Simulation summary

According to r2SCAN+rVV10, TeSe2 (C2/m) has a V_zz(Te) of -112 ×10²¹ V/m², a Te quadrupolar asymmetry parameter η_Q of 0.04, a V_zz(Se) of 37.2 ×10²¹ V/m² and a Se quadrupolar asymmetry parameter η_Q of 0.03.
At the r²SCAN level, Ti2VGa3 (Immm, No. 71) shows an average Ti Bader charge of 1.24 e, an average V Bader charge of 0.54 e and an average Ga Bader charge of -1.01 e.
At the r²SCAN level, Sc2B3C2 (Cmmm, No. 65) shows an average Sc Bader charge of 1.67 e, an average B Bader charge of 0.68 e and an average C Bader charge of -2.69 e.
According to r²SCAN, Fe6CoIr (P4/mmm) has a Fe 3d projected DOS at the Fermi level (states/eV per Fe atom) of 0.26, a Co 3d projected DOS at the Fermi level (states/eV per Co atom) of 0.22 and an Ir 5d projected DOS at the Fermi level (states/eV per Ir atom) of 0.28.
According to r²SCAN, Rb2Ni2PuS4 (C2/m, No. 12) has a computed E_g of 0.00 eV.
At the r²SCAN level, Au6GaGe (P-1, No. 2) shows a spectral extent of optical hyperbolicity of 0.00 eV and an average interband ε₂ between 800 and 2500 nm of 61.
At the r2SCAN+rVV10 level, ZrHSeI (R3m, No. 160) shows an average electron effective mass of 0.88 m₀.
At the r²SCAN level, Mg2MnPd4Sb (R-3m, No. 166) shows a resistivity–mean free path product along the worst axis of 34.8 ×10⁻¹⁶ Ω m².
According to r²SCAN, NiGaIO6 (P-31c, No. 163) has an avg. spin mag. moment per Ni (own + induced) of 2 μB.
According to r²SCAN, Ca2Ru3O8 (C2/m, No. 12) has a m_e* at 8° from c of 2.4 m₀, an electron eff. mass (8° off the (100) normal) of 9.5 m₀ and an electron effective mass along [010] of 22 m₀.
According to r²SCAN, SrCa3Rh8 (R3m, No. 160) has a shear modulus G of 46.1 GPa, a tensile modulus of 124 GPa, a Poisson ratio of 0.34, a density ρ of 7.95 g/cc, a bulk modulus of elasticity of 131 GPa and a universal anisotropic index of 0.11.
At the r2SCAN+rVV10 level, La6Sb3As2Te (C2/m, No. 12) shows a Te 5s projected DOS at the Fermi level (states/eV per Te atom) of 0.001 and a Te 5p projected DOS at the Fermi level (states/eV per Te atom) of 0.040.
According to HSE06, C34H22N4O8 (P-1, No. 2) has a computed minimum direct energy gap of 3.45 eV and a computed band gap with SOC of 3.45 eV.
At the r²SCAN level, La8RhIrPt2 (P2/m) shows an elastic constant C11 of 22.9 GPa, an elastic constant C12 of 35.3 GPa, an elastic constant C13 of 21.4 GPa, an elastic constant C22 of 70.0 GPa, an elastic constant C23 of 37.2 GPa and an elastic constant C33 of 75.0 GPa.
According to r²SCAN, Y2TiPt3Ga4 (P-4m2, No. 115) has a total DOS at the Fermi energy calculated with SOC of 0.63 per eV per atom.
According to r²SCAN, Sc12RuIn3 (P4/mmm, No. 123) has a ΔH_f of -0.30 eV atom⁻¹.
At the HSE06 level, PdAlO2 (P63/mmc, No. 194) shows a computed E_g of 0.00 eV.
At the r²SCAN level, KVO3 (P21/m, No. 11) shows a computed minimum direct energy gap of 2.86 eV. In experiments on KVO3 (Pbcm), the band gap is 3.1 eV (powder, 295 K, diffuse reflectance).
According to r²SCAN, VCrMn2 (P4/mmm, No. 123) has a V–Mn nearest-neighbor distance of 2.60 Å and a Cr–Mn nearest-neighbor distance of 2.64 Å.
According to r2SCAN+U+rVV10, C5H18N2O21Se6V3 (P1, No. 1) has a per-atom electron population of the occupied C(2p) states of 2.9, a centroid of the occupied C 2p PDOS (E_VBM = 0) of -5.97 eV, a per-atom electron population of the occupied O(2p) states of 4.7, a centroid of the occupied O 2p PDOS (E_VBM = 0) of -3.97 eV, a per-atom electron population of the occupied Se(4p) states of 2.0 and a centroid of the occupied Se 4p PDOS (E_VBM = 0) of -6.10 eV.
According to r2SCAN+U+rVV10, Cs2AgCuBr4Cl2 (I4/mmm, No. 139) has an interband ε_2 at 0.5 eV of 20, an interband ε_2 at 0.75 eV of 27, an interband ε_2 at 1 eV of 8.9, an interband ε_2 at 1.25 eV of 3.3, an interband ε_2 at 1.5 eV of 2.7 and an interband ε_2 at 2 eV of 2.7.
At the r²SCAN level, La3Rh2Ga3 (C2/m) shows a V_zz(Rh) of 21.8 ×10²¹ V/m² and a Rh quadrupolar asymmetry parameter η_Q of 0.42.
According to r²SCAN, C2H4N2O4 (P-1) has an E_g (r2SCAN, no SOC) of 4.20 eV.
According to r²SCAN, MnFeIrGe (Pmn21, No. 31) has an electronic DOS at the Fermi energy of 0.50 per eV per atom.